DFT results

Calculations on Cs₂S₂Te (Cmc2₁, No. 36) with HSE06 yield a frequency of the lowest Γ-point optical mode (negative values denote imaginary frequencies) of 29.62 1/cm.
With PBEsol, we obtain for calcium fluoride (Fm3̄m, No. 225) ([110] axis strained by +1.5%, remaining dimensions unchanged) an E_strained − E_unstrained of 1.259 meV per atom and a uniaxial tensile stress (negative in compression) of 1.995 GPa.
With PET-OMAD-S+D3(BJ) (machine-learned potential), we obtain for H2SO4 (C2/c) (at 1.5 GPa) a V/N of 9.7 Å3/atom. In the lab, H2SO4 (C2/c) at ambient pressure shows a volume of 11.15 Å³/atom (diffraction).
With PET-OMAD-S (machine-learned potential), we obtain for indium gallium aluminum nitride (In₃GaAl₂N₆) (P3m1, No. 156) (+2.4% (0001) biaxial strain) an E_strained − E_unstrained of 13.38 meV per atom and a direction-averaged in-plane stress σ_ip (positive for tension) of 6.528 GPa.